DFT results

r2SCAN predicts that zinc thioaluminate (space group P-42c) has a cell volume per atom of 21.4 Å³/atom. Experiment gives ZnAl2S4 (Fd-3m) a volume of 17.88 Å³/atom (diffraction).